Benchmark for ZnC4N6 (Pnma)

### Volume
| source | value | notes |
|---|---|---|
| experiment | 15.53 Å³/atom | 123 K, diffraction |
| experiment | 15.53 Å³/atom | 123 K, diffraction |
| r2SCAN+rVV10 | 14.99 Å³/atom | calculated |